{"formula": "ordered InAs0.75P0.25", "sg": "P-43m, cubic", "xc": "DFT-LDA", "highest zone-centre vibration of the computed cell [cm⁻¹]": 302.0, "energy of mixing from InAs and InP in the F-43m structure [meV/atom]": 4.272}
{"formula": "ordered W0.5Mo0.5S2", "sg": "Pmmn, orthorhombic", "case": "freestanding sheet, 1 layer thick", "xc": "PBE+D3(BJ)", "formation energy [eV per atom]": -0.90}
{"formula": "ordered Al0.5Ga0.5N", "sg": "R-3m, rhombohedral", "case": "(10-10) surface, 5.1 Å slab", "xc": "DFT (PBEsol)", "work function [eV]": 4.05}
{"formula": "GaAlInScO6", "sg": "R3, rhombohedral", "xc": "WC", "volume [Å³ per atom]": 10.5}
{"formula": "ordered Zr0.5Ti0.5Si", "sg": "Pmn21, orthorhombic", "xc": "DFT (PBE)", "formation energy [eV per atom]": -0.84}
{"formula": "LiGaO2", "sg": "P4/mmm", "xc": "PBE+D3", "volume [Å³ per atom]": 8.6, "lab value": "LiGaO2 (Pna21): volume 10.75 Å³/atom (diffraction)"}
{"formula": "TaMo", "sg": "Cmmm", "case": "(100) surface, 6.5 Å film", "xc": "DFT (PBE)", "surface energy [J/m²]": 3.31}
{"formula": "ordered GaSe0.75S0.25", "sg": "P3m1, trigonal", "case": "neutral H at an interstitial site, supercell of 32 atoms", "xc": "r²SCAN+D3(BJ)", "theoretical gap between filled and empty levels [eV]": 0.000}
{"formula": "Ga5InTe6", "sg": "Cm, monoclinic", "xc": "r²SCAN+D3(BJ)", "lattice constant a [Å]": 7.123, "lattice constant b [Å]": 12.34, "lattice constant c [Å]": 8.871, "density [g/cm³]": 5.434, "mean distance to the nearest neighbour [Å]": 2.574, "β of the conventional cell [°]": 105.5}
{"formula": "WC", "sg": "P63/mmc, hexagonal", "case": "(10-10) surface, 12.6 Å slab", "xc": "DFT (PBEsol)", "density of states within about 0.2 eV of the Fermi level [states/eV per atom]": 0.323}
{"formula": "ordered InAs0.5P0.5", "sg": "P3m1, trigonal", "case": "substitutional Cd on the In site (next to 1 As and 3 P), 1 out of 18", "xc": "DFT (PBEsol)", "substitution energy [eV]": 0.75}
{"formula": "TaC", "sg": "F-43m, cubic", "case": "(110) surface, 11.9 Å slab", "xc": "PET-MAD-S 1.6 (machine-learned potential)", "surface energy [J/m²]": 2.49, "lab value": "TaC (phase not stated): mean surface energy 1.29 J/m² (1373 K)"}
{"formula": "Ta3N5", "sg": "Cmcm, orthorhombic", "case": "(010) surface, 10.2 Å slab", "xc": "WC", "theoretical smallest direct gap [eV]": 1.304}
{"formula": "LuTe", "sg": "P63/mmc", "xc": "DFT (PBEsol)", "lattice constant a [Å]": 4.000, "lattice constant c [Å]": 7.638, "density [g/cm³]": 9.497, "mean distance to the nearest neighbour [Å]": 2.996, "shortest distance between two atoms [Å]": 2.996}
{"formula": "SnPbS2", "sg": "R-3m, rhombohedral", "case": "(10-10) surface, 5.9 Å slab", "xc": "DFT (PBEsol)", "electron affinity [eV]": 4.05}
{"formula": "IrMnB4", "sg": "Pmm2, orthorhombic", "xc": "DFT (PBE)", "lattice constant a [Å]": 2.854, "lattice constant b [Å]": 4.601, "lattice constant c [Å]": 3.944, "density [g/cm³]": 9.311, "mean distance to the nearest neighbour [Å]": 1.901, "shortest distance between two atoms [Å]": 1.735}
{"formula": "MgMn6SnGe5", "sg": "P-6m2", "xc": "DFT-LDA", "remark": "doubtful: it includes the strain energy of another functional's geometry", "energy of mixing from MgMn6Sn6 and MgMn6Ge6 in the P6/mmm structure [meV/atom]": 16.94}
{"formula": "Ru3Ta", "sg": "Pm-3m, cubic", "case": "(111) surface, 6.7 Å slab", "xc": "DFT (PBEsol)", "mean distance to the nearest neighbour [Å]": 2.652, "distance between the film's outermost nuclei [Å]": 4.328, "shortest distance between two atoms [Å]": 2.624}
{"formula": "ordered Mg0.5Zn0.5O", "sg": "Cm, monoclinic", "case": "(010) surface, 6.5 Å slab", "xc": "DFT (PBE)", "electron affinity [eV]": 3.50}
{"formula": "Na2TaNbO6", "sg": "R3", "xc": "MACE-MPA-0+D3(BJ) (machine-learned potential)", "bulk modulus [GPa]": 82}
{"formula": "phenacite-type Ge3N4", "case": "(0001) surface, 6.2 Å slab", "xc": "PBE+D3", "remark": "doubtful: it includes the strain energy of another functional's geometry", "surface energy [J/m²]": 2.02}
{"formula": "InGaSeTe", "sg": "P-6m2", "case": "Si substituting for Ga, under -0.5% of biaxial strain in the (0001) plane (on the ordered crystal's own axes), 1 in 8", "xc": "PBE+D3(BJ)", "remark": "doubtful", "net spin moment of the cell [μB]": 0.222, "largest spin moment on one atom [μB]": 0.022}
{"formula": "Ag3Pt", "sg": "Pm-3m, cubic", "xc": "DFT (PBE)", "density of states within about 0.2 eV of the Fermi level [states/eV per atom]": 0.289, "mean Fermi velocity [10⁵ m/s]": 8.425}
{"formula": "In2Ga4SeS5", "sg": "Cm", "case": "sheet, 2 layers", "xc": "PBE+D3(BJ)", "remark": "doubtful", "electron affinity [eV]": 4.33}